r2SCAN gives nickel orthosilicate in Fd-3m (+1.6% (110) biaxial strain) a volume of 9 Å³/atom. Experiment gives unstrained Ni2SiO4 (Fd-3m) a volume of 9.30 Å³/atom (296 K, diffraction).

HSE12s+SOC predicts that CaTiGa in P4/nmm has a calculated band gap of 0.0 eV.

r2SCAN+rVV10 gives IrPtAg2Cu6 in Pm a density of states within about 0.4 eV of the Fermi level of 0.398 states/eV per atom.

PBEsol predicts that HfMoN2 in P-6 has a formation energy of -1.2 eV/atom.